CsReF6 (R-3): theory against experiment

### Lattice constant c
| source | value | notes |
|---|---|---|
| PBEsol | 8.049 Å | calculated |
| lab | 8.14 Å | diffraction |

### Lattice constant a
| source | value | notes |
|---|---|---|
| PBEsol | 8.045 Å | calculated |
| lab | 7.853 Å | single crystal, 293 K, single-crystal XRD |

### Volume
| source | value | notes |
|---|---|---|
| r2SCAN | 18.44 Å³/atom | calculated |
| SevenNet-l3i5+D3(BJ) (machine-learned potential) | 18.08 Å³/atom | calculated |
| PBEsol | 18.57 Å³/atom | calculated |
| SevenNet-l3i5 (machine-learned potential) | 19.8 Å³/atom | calculated |
| lab | 18.11 Å³/atom | diffraction |